SrHfO3 in Cmcm, under biaxial strain of -1% in the (001) plane by TPSSh → calculated minimum direct band gap 4.905 eV; vs experiment: SrHfO3 (Pnma): band gap 6.1 eV (film, spectroscopic ellipsometry)
CaInCrF6 in P312 by SevenNet-l3i5 (machine-learned potential) → atomic volume 18 A^3/atom
ZnSiN2 in P3m1, +1.5% uniaxial strain along [11-20] by r²SCAN → E_strained − E_unstrained 1.964 meV/atom, longitudinal stress in uniaxial tension (+) or compression (−) 4.109 GPa
Ga3PAs2 in Imm2, constrained to the In3PAs2 lattice by HISS → calculated minimum direct band gap 0.188 eV
CN in Pnnm by GGA-PBEsol → lowest Γ-point phonon frequency excluding acoustic modes (imaginary reported as negative) 289.9 cm^-1
Al6P5As in P3m1 by PET-OMAD-S+D3(BJ) (machine-learned potential) → E_f -0.5 eV atom⁻¹
Co3Ga2Al in P4/mmm by GGA-PBEsol → elastic stiffness c33 275.0 GPa, elastic stiffness c44 132.6 GPa, ν (Hill average) 0.299, v_L (polycrystal) 6.213 km s⁻¹, polycrystalline shear wave velocity 3.324 km s⁻¹, Debye temperature from elastic wave velocities 491.4 K
NbMo in Pm-3m by LDA → bulk modulus B 243 GPa